Simulation summary

At the PBEsol level, NiAs-type manganese(II) selenide (biaxial ε∥ = -1%, (0001) plane) shows an atomic volume of 17 Å3/atom. Experiment gives unstrained MnSe (P63mc) a volume of 24.70 Å³/atom (diffraction).
According to PBE, Pb2ZrSnO6 [P4/mmm] (remark: doubtful) has a mh* (harmonic average over directions) of 0.512 m₀.
At the MACE-MPA-0 (machine-learned potential) level, MgCu5O6 [P3m1] shows an atomic volume of 12 Å3/atom.
At the PBE level, LaLuO3 (lanthanum lutetium oxide) [P3m1] (biaxial ε∥ = +2.4%, (0001) plane) shows a calculated VBM–CBM gap of 4.1 eV. In experiments on LaLuO3 (Pnma), the optical gap is 5.6 eV (at an unstated temperature, on a single crystal).
At the SCC-DFTB (tight binding) level, silicon-XII (+1% (0001) biaxial strain, out-of-plane dimension fixed) shows a lowest ω_opt(Γ) (< 0 if imaginary) of 137.2 cm^-1.
At the PBE level, alpha-BFO (biaxial ε∥ = -3%, (10-10) plane) (remark: not the ground state) shows a unit-cell parameter c of 13.46 angstrom, a ρ_calc of 8.671 g/cc, an average nearest-neighbor distance of 2.047 angstrom, a maximum distance from Bi to its first-shell neighbors of 2.502 angstrom and an ε⊥ (normal to the (10-10) plane) of 2.494 %. Experimentally, unstrained BiFeO3 (R3c) has a density of 8.4 g/cm³. Experimentally, unstrained BiFeO3 (rhombohedral, R3c) has a = 5.563, c = 13.829 Å (ceramic, X-ray diffraction).
According to r2SCAN, CsLuC2O6 [C2/c] (+2% uniaxial strain along [100], other dimensions held) has an E(ε) − E(0) of 1.255 meV atom⁻¹ and a uniaxial tensile stress (negative in compression) of 1.853 GPa.
At the r2SCAN level, Ga3PAs2 [Cc] shows a formation energy per atom of -0.5 eV atom⁻¹.
At the PBEsol level, CeLaCu4 [F-43m] shows a formation energy per atom of 0.0 eV atom⁻¹.
According to r2SCAN, Zn3InScO6 [R3m] (constrained to the Zn3InAlO6 lattice) has an average nearest-neighbor distance of 1.939 angstrom and a ⟨d⟩ from the Sc site to its 5 NNs of 1.961 angstrom.
At the vdW-DF level, rock-salt vanadium mononitride [Fm-3m] (remark: doubtful: it includes the strain energy of another functional's geometry) shows a formation energy per atom of -1.2 eV atom⁻¹. In the lab, it shows a formation enthalpy of -217.2 kJ/mol, or -1.126 eV/atom (298 K).
At the PBE level, MgIn2SbP [P63mc] shows a calculated VBM–CBM gap of 0.0 eV.
According to HSE06@PBE, Sn2HfGeN4 [Cm] (+0.75% [100] uniaxial strain) has a calculated direct band gap of 2.330 eV.
According to PBE+U, LiMnAsO5 [P-1] has a maximum site-projected spin moment of 3.150 μ_B.
At the r2SCAN level, CoNi4Si10 [I4/m] (+2% (001) biaxial strain, out-of-plane dimension fixed) shows an average nearest-neighbor distance of 2.336 angstrom, a shortest bond length from Co to its first coordination sphere of 2.333 angstrom and a maximum distance from Co to its first-shell neighbors of 2.333 angstrom.
According to SevenNet-l3i5 (machine-learned potential), PtCu4 [Immm] has a formation energy per atom of -0.1 eV atom⁻¹.
According to PBEsol, ScGa2Y3N6 [Cm] has a lowest ω_opt(Γ) (< 0 if imaginary) of 95.73 cm^-1 and an average ε∞ of 6.827.
At the PET-OMAD-S (machine-learned potential) level, LiInO2 (lithium indium oxide) [R-3m] (-1.5% [0001] uniaxial strain) shows an E(ε) − E(0) of 0.968 meV atom⁻¹ and a uniaxial tensile stress (negative in compression) of -1.936 GPa.
According to PBE, AgGaO2 (silver gallium oxide) [I-42d] (remark: doubtful) has an electronic DOS in a window of about ±0.2 eV centered on the Fermi energy of 0.029 states/eV per atom.
At the LDA level, HfTiV2O8 [Imm2] (biaxial ε∥ = -0.8%, (001) plane) shows an electronic DOS in a window of about ±0.4 eV centered on the Fermi energy of 0.364 states/eV per atom, an electron spin polarization in an energy window around EF of 68.26 %, a maximum site-projected spin moment of 0.744 μ_B, an E(ε) − E(0) of 1.897 meV atom⁻¹ and a mean biaxial stress (tension positive) of -3.419 GPa.
According to PBE, Sn3N4 (tin(IV) nitride) [I-43d] (remark: doubtful) has a mh* (harmonic average over directions) of 1.514 m₀.
According to WC, BaSrRu2O6 [Imm2] (remark: doubtful: it includes the strain energy of another functional's geometry) has a formation energy per atom of -2.1 eV atom⁻¹.
According to PBE+U, EuAu2Al2 [P4/nmm] has a maximum site-projected spin moment of 6.720 μ_B.
According to PBE+D3(BJ), WMo3S8 [Imm2] (-1% biaxial strain in the (010) plane) has an atomic volume of 17 Å3/atom.
According to PBE, HfZr3Si3Ge [Pm] has an electronic DOS in a window of about ±0.2 eV centered on the Fermi energy of 0.256 states/eV per atom.
At the r2SCAN level, AgPbLaTeO6 [F-43m] shows a ρ_calc of 7.868 g/cc, an average nearest-neighbor distance of 2.150 angstrom, a lattice constant a of 8.301 angstrom and a ⟨d⟩ from the Pb site to its 12 NNs of 2.939 angstrom.
At the rev-vdW-DF2 level, InGa5N6 [Cm] shows a calculated direct band gap of 1.156 eV.
According to PBE, TiTaC2 [P4/mmm] has a bulk modulus K of 291 GPa.
According to vdW-DF-C09, CdZn2O3 [Cm] has an atomic volume of 13 Å3/atom.
At the Stillinger-Weber (force field) level, HgCdSTe [R3m] shows a lowest ω_opt(Γ) (< 0 if imaginary) of 34.47 cm^-1.
According to LDA, GeTe (germanium monotelluride) [Ibam] has a calculated VBM–CBM gap of 0.0 eV. When GeTe (distorted rock salt, R3m) is measured, the band gap is 0.6 eV.
At the HSE06@PBE level, Ba2SrSO6 [Fm-3m] shows a calculated direct band gap of 5.669 eV.